Relaxed structures from a DFT study of Cd on Ca's site in CaF2 (Fm-3m)

They can include metastable forms and reference structures, such as a clean host or a free molecule. Learned potentials proposed many of the starting structures, and made any amorphous part.

A periodic cell (Ca38CdF78), relaxed in r2SCAN:
117
Lattice="-8.1575 5.4383 8.1575 -8.1575 -8.1575 5.4383 8.1575 5.4383 8.1575" pbc="T T T"
Cd -0.001 0.001 0.001
F -1.354 -1.353 1.356
Ca -2.716 0.001 2.717
F -4.079 -4.08 4.079
F -4.079 -1.359 4.08
F -1.361 -1.36 4.075
F -4.077 1.358 4.076
F -1.36 1.36 4.078
F 1.362 1.359 4.075
Ca -5.44 -5.441 5.438
Ca -2.72 -2.719 5.439
Ca -5.44 0 5.438
Ca 0 -0.001 5.436
Ca -2.72 2.719 5.437
Ca 2.72 2.719 5.438
F -6.804 -6.804 6.793
F -6.796 -4.082 6.797
F -4.081 -4.078 6.8
F -6.801 -1.36 6.799
F -4.079 -1.359 6.797
F -1.358 -1.359 6.799
F -6.797 1.364 6.796
F -4.081 1.36 6.798
F -1.36 1.359 6.796
F 1.36 1.359 6.797
F -6.806 4.085 6.805
F -4.081 4.078 6.795
F -1.36 4.078 6.797
F 1.362 4.078 6.797
F 4.081 4.079 6.799
Ca -8.157 -5.441 8.155
Ca -5.439 -2.718 8.158
Ca -8.158 0.003 8.158
Ca -2.72 0.001 8.157
Ca -5.441 2.723 8.157
Ca 0 2.718 8.157
Ca -2.722 5.438 8.157
Ca 2.722 5.438 8.158
F -9.516 -4.079 9.515
F -6.798 -4.08 9.516
F -4.078 -4.077 9.518
F -9.517 -1.359 9.519
F -6.797 -1.358 9.517
F -4.079 -1.359 9.518
F -1.361 -1.359 9.519
F -9.518 1.362 9.517
F -6.797 1.364 9.518
F -4.08 1.361 9.515
F -1.36 1.358 9.518
F 1.361 1.358 9.516
F -6.804 4.084 9.51
F -4.081 4.078 9.518
F -1.361 4.078 9.515
F 1.36 4.078 9.518
F 4.082 4.078 9.517
Ca -8.156 -2.719 10.877
Ca -2.717 -2.718 10.88
Ca -10.877 0 10.877
Ca -5.439 0.001 10.877
Ca 0.001 -0.003 10.878
Ca -8.158 2.721 10.875
Ca -2.719 2.718 10.877
Ca 2.719 2.719 10.877
Ca -5.441 5.437 10.874
Ca -0.001 5.438 10.877
F -12.24 -1.359 12.236
F -9.517 -1.359 12.235
F -6.797 -1.359 12.238
F -4.076 -1.359 12.236
F -1.353 -1.365 12.243
F -9.519 1.361 12.238
F -6.798 1.361 12.236
F -4.078 1.357 12.239
F -1.36 1.355 12.235
F 1.36 1.357 12.237
F -6.797 4.078 12.235
F -4.079 4.078 12.235
F -1.361 4.077 12.237
F 1.359 4.078 12.235
F -4.08 6.796 12.235
F -1.361 6.799 12.237
F 1.358 6.798 12.239
Ca -8.158 0.001 13.597
Ca -2.716 -0.004 13.597
Ca -5.438 2.719 13.597
Ca 0 2.716 13.596
Ca -2.719 5.438 13.596
Ca -0.002 8.16 13.598
F -1.353 -1.366 14.95
F -12.239 -1.36 14.955
F -9.52 -1.359 14.957
F -6.797 -1.359 14.956
F -4.077 -1.359 14.958
F -9.518 1.36 14.956
F -6.798 1.36 14.958
F -4.077 1.359 14.956
F -1.361 1.356 14.958
F -6.8 4.078 14.955
F -4.079 4.078 14.957
F -1.356 4.079 14.955
F -4.077 6.797 14.954
F -1.362 6.801 14.956
F -1.353 9.523 14.96
Ca -10.878 0.001 16.316
Ca -5.438 0 16.316
Ca -8.158 2.72 16.318
Ca -2.718 2.719 16.316
Ca -5.438 5.437 16.315
Ca -2.717 8.16 16.315
F -9.52 1.36 17.678
F -6.798 1.359 17.677
F -4.081 1.361 17.677
F -6.797 4.078 17.678
F -4.079 4.078 17.674
F -4.078 6.8 17.675
Ca -5.441 2.719 19.037
F -6.804 4.072 20.398

A periodic cell (Ca38CdF78, charge -2), relaxed in r2SCAN:
117
Lattice="-8.1575 5.4383 8.1575 -8.1575 -8.1575 5.4383 8.1575 5.4383 8.1575" pbc="T T T"
F -1.599 -1.597 1.593
Ca -2.732 -0.002 2.728
F -4.064 -4.069 4.07
F -4.094 -1.357 4.097
F -4.09 1.365 4.088
F -1.352 -1.358 4.153
F -1.353 1.343 4.181
F 1.356 1.339 4.183
Ca -5.422 -5.431 5.438
Ca -2.715 -2.708 5.428
Ca -5.444 0.01 5.449
Ca -2.711 2.71 5.449
Ca 2.712 2.712 5.446
Cd -8.145 -8.112 5.454
Ca 0 -0.006 5.466
F -6.561 3.85 6.566
F -4.064 -4.065 6.799
F -6.808 -3.994 6.793
F -6.788 -1.353 6.801
F -4.079 -1.362 6.799
F -1.37 -1.364 6.8
F -6.803 1.289 6.806
F -4.063 1.34 6.8
F -1.358 1.356 6.848
F -3.986 4.077 6.804
F -1.328 4.066 6.802
F 1.331 4.068 6.802
F 3.99 4.078 6.808
F 1.364 1.357 6.851
F -6.509 -6.526 7.08
Ca -5.444 -2.731 8.15
Ca -8.155 -5.441 8.167
Ca -8.161 -0.026 8.155
Ca -2.714 -0.015 8.172
Ca -5.422 2.716 8.155
Ca 0.001 2.712 8.176
Ca -2.688 5.435 8.156
Ca 2.69 5.435 8.16
F -1.349 -1.371 9.442
F -9.522 -4.088 9.527
F -6.794 -4.087 9.53
F -4.09 -4.087 9.508
F -9.517 -1.405 9.521
F -6.798 -1.405 9.517
F -4.095 -1.363 9.503
F -9.514 1.268 9.504
F -6.807 1.265 9.507
F -4.067 1.349 9.521
F -1.368 1.367 9.527
F 1.362 1.365 9.526
F -3.981 4.085 9.514
F -1.326 4.08 9.528
F 1.329 4.08 9.528
F 3.992 4.086 9.514
F -6.545 3.833 9.751
Ca -8.157 -2.737 10.872
Ca -2.735 -2.72 10.872
Ca -10.87 -0.012 10.873
Ca -5.442 -0.011 10.871
Ca -0.003 0.004 10.883
Ca -8.154 2.717 10.874
Ca -2.715 2.726 10.884
Ca 2.713 2.728 10.882
Ca -5.421 5.433 10.885
Ca 0.002 5.457 10.883
F -1.63 -1.105 11.987
F -12.137 -1.374 12.243
F -9.482 -1.364 12.227
F -6.83 -1.365 12.228
F -4.18 -1.372 12.242
F -6.789 1.348 12.228
F -9.518 1.35 12.232
F -4.092 1.368 12.234
F -1.35 1.458 12.248
F -1.361 4.126 12.237
F 1.362 4.128 12.234
F -4.067 6.803 12.248
F -1.363 6.806 12.228
F 1.364 6.808 12.23
F 1.357 1.46 12.254
F -6.807 4.083 12.308
F -4.062 4.079 12.254
Ca -8.156 0.003 13.581
Ca -2.736 0.007 13.598
Ca -5.445 2.731 13.585
Ca 0.003 2.751 13.6
Ca -2.715 5.451 13.607
Ca -0.002 8.166 13.591
F -1.591 9.299 14.731
F -12.13 -1.368 14.943
F -4.181 -1.366 14.948
F -9.522 1.356 14.91
F -6.8 1.358 14.911
F -1.355 1.444 14.947
F -9.484 -1.353 14.954
F -6.829 -1.351 14.952
F -4.095 1.377 14.956
F -6.788 4.077 14.954
F -4.079 4.078 14.956
F -1.369 4.084 14.956
F -1.352 6.731 14.96
F -4.093 6.784 14.958
F -1.634 -1.098 15.225
Ca -10.87 0.001 16.309
Ca -5.447 0.005 16.306
Ca -8.158 2.716 16.29
Ca -2.713 2.711 16.306
Ca -5.44 5.423 16.33
Ca -2.73 8.154 16.317
F -9.516 1.372 17.589
F -6.802 1.37 17.584
F -6.809 4.07 17.594
F -4.066 1.351 17.666
F -4.063 4.074 17.66
F -4.091 6.788 17.685
Ca -5.423 2.716 19.028
F -6.522 4.344 20.128

A periodic cell (Ca38CdF78, charge -3, atomic moments summing to 0.3 μB), relaxed in r2SCAN:
117
Lattice="-8.1575 5.4383 8.1575 -8.1575 -8.1575 5.4383 8.1575 5.4383 8.1575" pbc="T T T"
F -1.433 -1.422 1.416
Ca -2.687 0.013 2.675
F -4.012 -4.019 4.111
F -4.074 -1.337 4.083
F -1.343 -1.341 4.083
F -4.065 1.373 4.082
F -1.35 1.367 4.16
F 1.366 1.365 4.155
Ca -5.475 -5.47 5.32
Ca -2.707 -2.692 5.425
Ca -5.413 0.022 5.447
Ca 0.01 0.013 5.451
Ca -2.727 2.728 5.452
Ca 2.742 2.728 5.454
F -6.663 3.909 6.607
F -1.358 -1.348 6.747
F -4.082 -4.073 6.788
F -6.805 -4.002 6.824
F -4.059 -1.352 6.799
F -6.766 -1.324 6.836
F -6.798 1.311 6.799
F -4.064 1.354 6.812
F -1.359 1.369 6.82
F 1.373 1.369 6.822
F -4.019 4.078 6.817
F -1.339 4.09 6.801
F 1.347 4.09 6.8
F 4.024 4.079 6.822
F -6.658 -6.608 6.988
Ca -5.458 2.768 8.144
Ca 0.006 2.75 8.138
Ca -8.147 -5.418 8.17
Ca -5.424 -2.738 8.155
Ca -8.152 0.011 8.181
Ca -2.697 -0.011 8.235
Ca -2.686 5.419 8.197
Ca 2.699 5.421 8.197
F -1.295 -1.45 9.345
F -9.515 -4.066 9.543
F -6.784 -4.065 9.548
F -4.062 -4.067 9.532
F -9.51 -1.367 9.533
F -6.796 -1.365 9.53
F -4.13 -1.38 9.473
F -9.516 1.329 9.511
F -6.786 1.334 9.512
F -4.088 1.385 9.502
F -1.324 1.435 9.461
F 1.334 1.444 9.461
F -4.023 4.067 9.541
F -1.33 4.086 9.546
F 1.342 4.089 9.549
F 4.031 4.066 9.543
F -6.717 4.024 9.566
Ca 0.01 0.072 10.817
Ca -8.152 2.765 10.817
Ca -5.455 5.453 10.832
Ca -8.152 -2.7 10.878
Ca -2.668 -2.597 10.916
Ca -10.936 -0.002 10.884
Ca -5.375 0 10.886
Ca -2.695 2.66 10.908
Ca 2.713 2.654 10.909
Ca 0.007 5.456 10.895
F -2.352 -0.297 11.186
F -9.481 -1.353 12.233
F -6.826 -1.352 12.234
F -9.503 1.373 12.203
F -6.797 1.374 12.204
F -6.796 4.094 12.243
F -4.068 4.098 12.238
F -4.077 6.811 12.242
F -1.368 6.808 12.225
F 1.384 6.811 12.226
F -12.073 -1.427 12.308
F -4.233 -1.421 12.305
F -4.122 1.413 12.267
F -1.276 1.542 12.325
F 1.301 1.53 12.337
F 1.379 4.149 12.253
F -1.363 4.153 12.255
Cd 0.011 -2.132 13.021
Ca -2.662 -0.036 13.483
Ca -8.153 0.008 13.553
Ca -5.432 2.742 13.584
Ca -2.729 5.459 13.607
Ca 0.008 8.171 13.564
Ca 0.009 2.803 13.656
F -1.499 9.332 14.745
F -9.527 1.346 14.883
F -6.778 1.345 14.887
F -4.061 1.363 14.944
F -6.778 4.088 14.911
F -12.176 -1.365 14.961
F -4.124 -1.364 14.964
F -9.487 -1.344 14.961
F -6.816 -1.344 14.96
F -1.342 1.431 14.975
F -4.083 4.087 14.957
F -1.373 4.11 14.991
F -1.341 6.745 14.959
F -4.079 6.791 14.968
F -1.484 -1.167 15.153
Ca -8.151 2.673 16.235
Ca -10.892 0.018 16.304
Ca -5.411 0.018 16.304
Ca -2.717 2.7 16.308
Ca -2.687 8.207 16.3
Ca -5.45 5.429 16.402
F -6.877 4.003 17.521
F -9.501 1.345 17.574
F -6.787 1.356 17.58
F -4.018 4.047 17.621
F -4.077 1.367 17.688
F -4.051 6.827 17.657
Ca -5.479 2.845 19.072
F -5.742 5.174 19.306

A periodic cell (Ca38CdF78, charge -1, atomic moments summing to 0.6 μB), relaxed in r2SCAN:
117
Lattice="-8.1575 5.4383 8.1575 -8.1575 -8.1575 5.4383 8.1575 5.4383 8.1575" pbc="T T T"
Cd 0.001 0 0
F -1.479 -1.477 1.474
Ca -2.721 0.001 2.719
F -4.077 -4.078 4.075
F -4.083 -1.36 4.084
F -1.358 -1.358 4.115
F -4.081 1.362 4.079
F -1.357 1.355 4.124
F 1.358 1.355 4.122
Ca -5.437 -5.439 5.439
Ca -2.72 -2.718 5.433
Ca -5.439 0.005 5.438
Ca -2.717 2.716 5.441
Ca 2.718 2.716 5.441
Ca 0.001 -0.002 5.45
F -6.68 3.966 6.684
F -4.076 -4.074 6.799
F -6.799 -4.043 6.795
F -6.793 -1.361 6.798
F -4.079 -1.36 6.796
F -1.366 -1.359 6.799
F -6.799 1.322 6.799
F -4.076 1.354 6.797
F -1.361 1.36 6.817
F 1.361 1.361 6.818
F -4.034 4.078 6.8
F -1.345 4.073 6.799
F 1.346 4.074 6.798
F 4.034 4.08 6.802
F -6.682 -6.688 6.914
Ca -8.158 -5.443 8.155
Ca -5.438 -2.724 8.156
Ca -8.158 -0.012 8.156
Ca -2.72 -0.001 8.162
Ca -5.437 2.719 8.159
Ca 0 2.715 8.165
Ca -2.707 5.437 8.157
Ca 2.706 5.439 8.158
F -9.518 -4.084 9.519
F -6.796 -4.084 9.52
F -4.081 -4.081 9.515
F -9.519 -1.381 9.519
F -6.796 -1.381 9.517
F -4.083 -1.36 9.513
F -1.359 -1.361 9.48
F -9.514 1.314 9.513
F -6.802 1.315 9.515
F -4.076 1.357 9.519
F -1.362 1.362 9.522
F 1.363 1.362 9.519
F -4.036 4.082 9.518
F -1.345 4.079 9.52
F 1.344 4.08 9.522
F 4.036 4.083 9.515
F -6.682 3.963 9.63
Ca -8.157 -2.728 10.873
Ca -2.721 -2.72 10.877
Ca -10.875 -0.004 10.875
Ca -5.441 -0.003 10.874
Ca 0.002 -0.002 10.88
Ca -8.159 2.721 10.873
Ca -2.717 2.721 10.879
Ca 2.717 2.723 10.878
Ca -5.437 5.439 10.876
Ca -0.001 5.447 10.88
F -1.475 -1.245 12.124
F -12.194 -1.364 12.238
F -9.502 -1.362 12.231
F -6.813 -1.361 12.232
F -4.122 -1.363 12.235
F -9.521 1.356 12.233
F -6.796 1.357 12.231
F -4.082 1.361 12.235
F -1.356 1.403 12.237
F 1.357 1.403 12.239
F -4.074 4.078 12.24
F -1.362 4.099 12.236
F 1.361 4.099 12.233
F -4.076 6.8 12.238
F -1.362 6.803 12.233
F 1.361 6.802 12.234
F -6.799 4.08 12.273
Ca -8.158 0.003 13.588
Ca -2.721 0 13.594
Ca -5.438 2.72 13.592
Ca 0 2.731 13.596
Ca -2.72 5.442 13.597
Ca 0 8.161 13.597
F -1.477 9.405 14.837
F -9.519 1.358 14.935
F -6.797 1.358 14.936
F -12.192 -1.361 14.951
F -9.504 -1.355 14.955
F -6.814 -1.354 14.954
F -4.124 -1.359 14.953
F -4.082 1.364 14.956
F -1.359 1.397 14.954
F -6.792 4.078 14.955
F -4.079 4.078 14.957
F -1.365 4.079 14.954
F -4.082 6.792 14.954
F -1.359 6.761 14.958
F -1.478 -1.247 15.07
Ca -10.876 0.002 16.312
Ca -5.441 0.002 16.312
Ca -8.159 2.72 16.303
Ca -2.719 2.714 16.314
Ca -5.438 5.436 16.32
Ca -2.721 8.157 16.314
F -9.516 1.363 17.631
F -6.801 1.363 17.629
F -6.8 4.076 17.639
F -4.077 1.357 17.674
F -4.075 4.078 17.669
F -4.081 6.796 17.678
Ca -5.438 2.717 19.034
F -6.681 4.193 20.281

A periodic cell (Ca38CdF78, charge -4), relaxed in r2SCAN:
117
Lattice="-8.1575 5.4383 8.1575 -8.1575 -8.1575 5.4383 8.1575 5.4383 8.1575" pbc="T T T"
F -2.532 -2.525 2.533
Ca -2.629 -0.144 2.625
F -4.006 1.321 4.001
F -4.125 -4.115 4.113
F -4.15 -1.296 4.148
F 1.389 1.375 4.136
F -1.249 -1.282 4.199
F -1.333 1.373 4.188
Ca -2.711 -2.694 5.307
Ca -5.455 -5.496 5.447
Ca -5.431 0.118 5.436
Ca -2.806 2.716 5.435
Ca 0.022 0.047 5.479
Ca 2.748 2.726 5.456
F -5.615 2.878 5.621
F -6.794 -4.089 6.795
F -4.055 -4.071 6.78
F -6.771 -1.42 6.773
F -4.068 -1.377 6.798
F -1.378 -1.341 6.803
F -3.989 1.28 6.843
F 1.389 1.378 6.841
F -1.334 4.058 6.799
F 1.31 4.076 6.795
F 3.929 4.146 6.785
F -6.711 -6.757 6.9
F -6.854 1.192 6.878
F -1.338 1.368 6.864
F -3.939 4.144 6.888
Ca -5.465 2.722 8.045
Ca -8.166 -5.499 8.148
Ca -5.416 -2.747 8.127
Ca -8.159 -0.106 8.157
Ca -2.711 -0.021 8.178
Ca 0.008 2.714 8.184
Cd -8.156 4.621 8.152
F -9.481 1.171 9.444
F 3.944 4.165 9.419
F -9.512 -4.106 9.51
F -6.787 -4.11 9.515
F -4.082 -4.081 9.5
F -6.781 -1.461 9.512
F -9.534 -1.44 9.53
F -4.086 -1.368 9.51
F -1.364 -1.342 9.497
F -6.845 1.184 9.512
F -4.079 1.361 9.514
F -1.366 1.364 9.544
F 1.348 1.373 9.538
F -3.929 4.134 9.533
F -1.314 4.079 9.52
F 1.337 4.088 9.518
F -6.362 3.612 9.942
Ca -8.267 2.71 10.828
Ca -8.174 -2.76 10.863
Ca -2.7 -2.733 10.904
Ca -10.901 0.047 10.869
Ca -5.454 0.023 10.852
Ca 0.015 -0.032 10.91
Ca -2.733 2.725 10.871
Ca 2.811 2.751 10.877
Ca -5.446 5.41 10.869
Ca -0.004 5.433 10.873
F -9.474 -1.375 12.228
F -6.823 -1.344 12.203
F -4.127 -1.326 12.208
F -1.448 -1.281 12.162
F -6.788 1.373 12.234
F -4.079 1.369 12.23
F -1.361 1.397 12.237
F 1.36 1.448 12.235
F -1.363 4.098 12.229
F 1.356 4.109 12.226
F 1.316 6.74 12.156
F -4.067 6.805 12.239
F -1.36 6.812 12.218
F -12.149 -1.359 12.256
F -9.479 1.269 12.274
F -4.047 4.083 12.26
F -6.774 4.142 12.376
Ca -10.832 -2.684 13.607
Ca -5.479 -2.668 13.572
Ca -8.134 0.013 13.592
Ca -2.711 -0.033 13.605
Ca -5.443 2.731 13.576
Ca 0.019 2.72 13.575
Ca -2.703 5.479 13.61
Ca 0.105 8.159 13.63
F -1.807 9.049 14.516
F -6.835 -1.342 14.944
F -4.187 -1.316 14.917
F -9.52 1.381 14.887
F -6.782 1.368 14.917
F -4.079 1.382 14.938
F -1.335 1.42 14.941
F -1.373 4.03 14.928
F -12.182 -1.339 14.976
F -9.493 -1.334 14.962
F -6.792 4.088 14.976
F -4.081 4.094 14.952
F -1.32 6.644 14.967
F -4.075 6.8 14.964
F -1.58 -1.139 15.169
Ca -10.856 0.028 16.315
Ca -8.183 2.748 16.271
Ca -2.725 2.714 16.304
Ca -5.447 5.408 16.342
Ca -5.428 0.011 16.401
Ca -2.687 8.154 16.426
F -9.526 1.422 17.531
F -6.879 1.434 17.532
F -4.017 1.409 17.619
F -6.827 4.083 17.619
F -4.164 6.733 17.642
F -4.085 4.066 17.68
Ca -5.527 2.573 19.131
F -6.595 4.297 20.206

A periodic cell (Ca19CdF40, charge -4), relaxed in r2SCAN with forces of up to 0.16 eV/Å left:
60
Lattice="-2.7192 5.4383 8.1575 8.1575 5.4383 2.7192 -8.1575 5.4383 -2.7192" pbc="T T T"
F -6.463 7.205 -0.918
Ca -2.871 2.682 0.019
Ca -5.527 5.331 -0.024
Ca -0.146 5.435 0.034
Ca -2.824 8.169 -0.004
F -1.505 4.059 1.313
F -1.545 6.727 1.284
F -4.231 6.807 1.333
F 1.12 6.763 1.319
F -4.145 4.101 1.444
F 3.931 4.058 1.385
F 3.96 6.681 1.369
F -4.274 9.537 1.351
F 1.169 4.192 1.458
F -6.949 6.802 1.549
F -1.698 9.284 1.586
F 2.413 8.413 2.531
Ca -2.837 5.449 2.688
Ca 2.571 5.473 2.71
Ca 0.019 8.268 2.746
Ca -2.765 10.872 2.727
Ca -0.091 2.704 2.757
Ca -5.558 8.154 2.758
F -9.161 9.113 3.686
F -1.5 6.775 3.908
F -1.49 4.122 3.96
F -4.178 6.764 4.029
F 1.271 6.689 4.077
F 3.979 6.752 4.126
F -4.069 9.466 4.066
F -4.094 12.252 4.061
F -1.444 12.268 4.149
F 1.223 4.06 4.151
F 6.633 6.872 4.178
F -6.732 9.509 4.154
F -1.461 9.633 4.164
F 1.233 9.679 4.228
Ca 2.534 8.152 5.366
Ca -5.378 10.843 5.431
Ca -0.114 5.542 5.479
Ca -2.622 8.067 5.548
Cd -10.171 10.877 5.458
Ca -2.778 13.63 5.458
Ca -0.119 10.855 5.577
F -0.278 7.896 5.707
F -4.386 7.011 6.64
F -4.073 9.541 6.786
F 3.987 9.494 6.789
F -6.699 9.582 6.767
F -6.734 12.198 6.77
F -4.11 12.246 6.776
F 1.485 6.695 6.853
F 1.364 9.547 6.897
F -1.485 12.156 6.863
F 1.263 12.238 6.91
F -1.466 9.571 7.002
Ca -0.035 8.062 8.073
Ca 2.692 10.871 8.207
Ca -0.091 13.642 8.315
F 3.921 9.44 9.477

A periodic cell (Ca38CdF78, charge -3, atomic moments summing to 0.3 μB), relaxed in r2SCAN:
117
Lattice="-8.1575 5.4383 8.1575 -8.1575 -8.1575 5.4383 8.1575 5.4383 8.1575" pbc="T T T"
F -1.574 -1.579 1.494
Ca -2.674 0.106 2.665
F -4.049 -4.064 4.058
F -1.339 -1.365 4.114
F -4.066 -1.343 4.062
F -4.109 1.346 4.131
F 1.366 1.339 4.136
F -1.305 1.302 4.243
Ca -5.422 -5.41 5.424
Ca -2.706 -2.688 5.411
Ca -5.416 0.026 5.449
Ca -2.709 2.704 5.407
Ca 2.716 2.717 5.408
Ca 0.011 -0.017 5.467
F -6.733 4.03 6.723
F -4.053 -4.054 6.788
F -6.776 -3.992 6.771
F -4.066 -1.352 6.787
F -1.358 -1.37 6.782
F -6.762 -1.314 6.813
F -6.8 1.352 6.797
F -4.071 1.361 6.824
F 1.37 1.354 6.829
F 1.317 4.048 6.769
F -4.041 4.08 6.794
F -1.351 4.069 6.805
F 4.001 4.062 6.781
F -6.571 -6.58 6.944
F -1.365 1.347 6.85
Ca -8.266 -5.49 8.101
Ca 2.643 5.38 8.15
Ca -5.441 -2.74 8.152
Ca -8.148 -0.003 8.162
Ca -2.707 -0.01 8.239
Ca -0.003 2.706 8.162
Ca -5.471 2.766 8.152
Ca -2.705 5.427 8.158
F -1.28 -1.43 9.375
F -6.806 -4.097 9.493
F -4.07 -4.07 9.514
F -9.515 -1.394 9.506
F -6.797 -1.379 9.518
F -4.135 -1.394 9.462
F -9.511 1.275 9.496
F -6.793 1.317 9.513
F 1.359 1.346 9.53
F -4.103 1.393 9.5
F -1.327 1.419 9.485
F 3.985 4.034 9.481
F -4.038 4.086 9.52
F -1.354 4.094 9.527
F 1.303 4.061 9.536
F -9.495 -4.056 9.56
F -6.716 4.004 9.587
Ca -8.164 2.756 10.829
Ca -5.471 5.452 10.839
Ca -8.152 -2.731 10.857
Ca -2.685 -2.594 10.926
Ca -10.868 -0.016 10.858
Ca -5.365 -0.01 10.886
Ca -0.116 -0.034 10.928
Ca -2.704 2.666 10.892
Ca 2.721 2.721 10.874
Ca -0.009 5.472 10.884
F -2.462 -0.26 11.177
F -12.16 -1.366 12.234
F -9.503 -1.369 12.221
F -6.846 -1.363 12.216
F -9.518 1.354 12.213
F -6.81 1.358 12.213
F 1.383 1.448 12.243
F -4.073 4.104 12.233
F 1.391 4.146 12.225
F -1.358 4.154 12.228
F -4.069 6.807 12.221
F -1.362 6.83 12.234
F 1.357 6.82 12.236
F -4.24 -1.435 12.323
F -4.15 1.443 12.265
F -1.271 1.534 12.3
F -6.799 4.079 12.262
Cd -0.572 -2.139 13.607
Ca -8.155 0.006 13.565
Ca -2.778 0.069 13.571
Ca -5.462 2.751 13.581
Ca 0.054 2.803 13.589
Ca -2.717 5.451 13.593
Ca -0.003 8.215 13.618
F -1.531 9.358 14.83
F -4.27 -1.478 14.911
F -12.149 -1.355 14.936
F -6.863 -1.356 14.946
F -9.509 -1.344 14.948
F -6.795 1.34 14.916
F -9.513 1.356 14.91
F -4.141 1.421 14.919
F -1.265 1.532 14.879
F -4.098 6.776 14.938
F -6.783 4.07 14.958
F -4.07 4.085 14.957
F -1.355 4.127 14.957
F -1.348 6.758 14.954
F -2.379 -0.347 15.887
Ca -10.873 0.023 16.315
Ca -5.371 -0.024 16.295
Ca -2.696 2.643 16.291
Ca -8.13 2.684 16.287
Ca -5.444 5.42 16.34
Ca -2.747 8.151 16.294
F -6.775 1.345 17.615
F -9.508 1.366 17.619
F -6.788 4.059 17.63
F -4.087 1.37 17.687
F -4.059 4.056 17.66
F -4.086 6.764 17.674
Ca -5.472 2.728 19.057
F -6.609 4.263 20.264

A periodic cell (Ca19CdF40, charge -3, atomic moments summing to 0.3 μB), relaxed in r2SCAN:
60
Lattice="-2.7192 5.4383 8.1575 8.1575 5.4383 2.7192 -8.1575 5.4383 -2.7192" pbc="T T T"
F -4.059 6.75 -1.291
F -6.719 6.887 -1.23
Ca -2.743 2.734 0.049
Ca -5.462 5.463 0.016
Ca -2.684 8.185 -0.023
Ca 0.042 5.408 0.064
F -4.099 4.129 1.306
F -1.324 6.707 1.349
F -1.376 4.066 1.361
F -6.799 6.819 1.449
F 1.333 6.788 1.449
F -4.097 6.862 1.355
F 1.323 4.093 1.458
F 3.926 4.157 1.544
F 3.992 6.783 1.455
F 1.515 9.422 1.502
F -4.243 9.634 1.453
F -1.843 9.08 1.895
Ca -0.025 2.689 2.737
Ca -2.696 5.503 2.711
Ca 0.001 8.209 2.742
Ca 2.642 5.488 2.819
Ca -5.424 8.215 2.781
Ca -2.721 10.892 2.773
F -9.112 9.151 3.824
F -1.362 4.105 3.972
F -4.059 6.852 4.008
F 1.29 4.085 4.149
F -1.327 6.849 4.063
F 4.015 6.867 4.145
F -4.044 12.236 4.071
F 1.324 6.849 4.167
F 6.688 6.863 4.201
F -4.009 9.541 4.17
F -6.648 9.596 4.157
F 1.36 9.565 4.166
F -1.357 12.262 4.175
F -1.297 9.578 4.282
Ca -0.072 5.45 5.488
Ca -2.687 8.114 5.509
Ca 2.699 8.198 5.528
Ca -0.002 10.925 5.547
Ca -5.351 10.952 5.513
Ca -2.787 13.701 5.454
F -4.365 7.105 6.617
F 4.101 9.595 6.57
F 1.4 6.806 6.846
F -1.216 6.909 6.836
F -6.721 9.538 6.805
F 1.315 9.567 6.836
F -1.326 9.505 6.92
F -4.02 9.577 6.861
F -3.937 12.149 6.895
F -1.302 12.138 6.937
F 1.419 12.267 6.868
Ca 2.804 10.816 8.188
Ca 0.052 13.582 8.233
Ca 0.062 8.164 8.259
F 3.1 8.577 8.574
Cd 5.072 10.463 10.348
